Calculated properties

NbGe₆ (I222) by r²SCAN -> ΔHf 0.01 eV per atom
Fe₂O₃ (iron(III) oxide) (Ia3̄) by r²SCAN+U -> maximum atomic magnetic moment μ_max 3.97 Bohr magnetons, volume magnetization μ0M 0.00 T, energy change from FM to the most stable non-FM ordering -126 meV per magnetic atom [measured: ordered moment = 4.02 μB (for Fe, 10 K, neutron powder diffraction); Fe2O3 (γ): saturation magnetisation = 0.524 T (298 K)]